DFT results

revPBE+D3(BJ) gives Ga4Al3As7 (space group R3m, no. 160) a theoretical band-gap energy of 0.68 eV.
Measurements on unstrained W0.5Mo0.5S2 (alloy, P63/mmc) find a band gap of 1.4 eV (photoluminescence at ambient conditions). HSE06@PBE gives ordered W0.5Mo0.5S2 (space group P-6m2, no. 187) ((0001) biaxial strain, ε = -3%) a theoretical band-gap energy of 1.37 eV.
In experiments on NbNO (P21/c), the band gap is 2.1 eV (film). HSE06@PBE gives NbNO (space group I4_1md, no. 109) a theoretical band-gap energy of 2.43 eV.
GW (G₀W₀@PBE) gives WCl6 (space group Im-3m) (+1% biaxial strain in the (001) plane) a theoretical band-gap energy of 3.94 eV.
HSE06@PBE gives GeSi5N8 (space group Pm) (-2% biaxial strain in the (001) plane) a theoretical band-gap energy of 5.75 eV.
GGA-PBE predicts that Ti2TaNbCo8 (space group P3m1) has a theoretical band-gap energy of 0.00 eV.
HSE06@PBE gives SnZrSr2O6 (space group I4/m, no. 87) ((100) biaxial strain, ε = +1.5%) a theoretical band-gap energy of 5.83 eV.
HSE06@PBE predicts that InAlGa2S6 (space group Cm) (+0.75% uniaxial strain along [010]) has a theoretical band-gap energy of 2.49 eV.
Experiment gives Zn0.5Mg0.5Ga2O4 (alloy, spinel, Fd-3m) an optical gap of 4.75 eV (single crystal, optical absorption). PBE0@PBE gives MgZnGa4O8 (space group F-43m) a theoretical band-gap energy of 5.36 eV.
As measured, unstrained SnZnCu2Se4 (kesterite, I-4) has a band gap of 1.05 eV (300 K, direct). revPBE gives stannite SnZnCu2Se4 ((001) biaxial strain, ε = +1.6%) a theoretical band-gap energy of 0.00 eV.
GGA-PBE gives Cr6PAs5 (space group R32, no. 155) a theoretical band-gap energy of 0.00 eV.
GGA-PBE predicts that MoTiCa2O6 (space group Fm-3m, no. 225) has a theoretical band-gap energy of 0.00 eV.
GGA-PBEsol predicts that ordered Zn0.5Hg0.5S0.5Se0.5 (space group Pmm2, no. 25) ((001) biaxial strain, ε = +1.5%) (remark: doubtful: the gap is so narrow that the bands may be crossed or inverted) has a theoretical band-gap energy of 0.09 eV.
In experiments on YLiCs2Cl6 (Fm-3m), the band gap is 7.5 eV (estimate from optical spectroscopy). HSE06@PBE gives CLYC (YLiCs2Cl6) a theoretical band-gap energy of 6.56 eV.
GW (G₀W₀@PBE) gives GaSc2N3 (space group P-3m1, no. 164) a theoretical band-gap energy of 1.78 eV.
HSE06 hybrid DFT gives ordered In0.5Ga0.5AlO3 (space group Cm, no. 8) ((010) biaxial strain, ε = -1%) a theoretical band-gap energy of 4.77 eV.
When Cd0.5Zn0.5S0.5Se0.5 (wurtzite, P63mc) is measured, the band gap is 2.43 eV (film, 300 K, optical transmission). HSE06@PBE gives ordered Cd0.5Zn0.5S0.5Se0.5 (space group P3m1, no. 156) (at p = 2 GPa) a theoretical band-gap energy of 1.60 eV.
DFT-LDA gives Al2LuYO6 (space group P-3m1, no. 164) ((0001) biaxial strain, ε = +2%) a theoretical band-gap energy of 3.25 eV.
DFT-LDA predicts that Zr2PbBaO6 (space group Pmm2, no. 25) has a theoretical band-gap energy of 3.34 eV.
RPBE predicts that alpha′-Ag3In (space group Pm-3m) has a theoretical band-gap energy of 0.00 eV.
Measurements on unstrained TiO2 (anatase, I41/amd) find a band gap of 3.2 eV (bulk value). r2SCAN meta-GGA gives TiO2 (space group Pnma, no. 62) (shear strain of +2.25% between the [100] and [010] directions) a theoretical band-gap energy of 3.55 eV.
GGA-PBE gives SnPb6Se7 (space group I4/mmm, no. 139) (ε = +2% along [001], all other strain components zero) a theoretical band-gap energy of 0.21 eV.
PBE0@PBE predicts that LiSbO2 (space group R-3m, no. 166) has a theoretical band-gap energy of 2.09 eV.
BLYP gives FeB2 (space group Pnma, no. 62) a theoretical band-gap energy of 0.43 eV.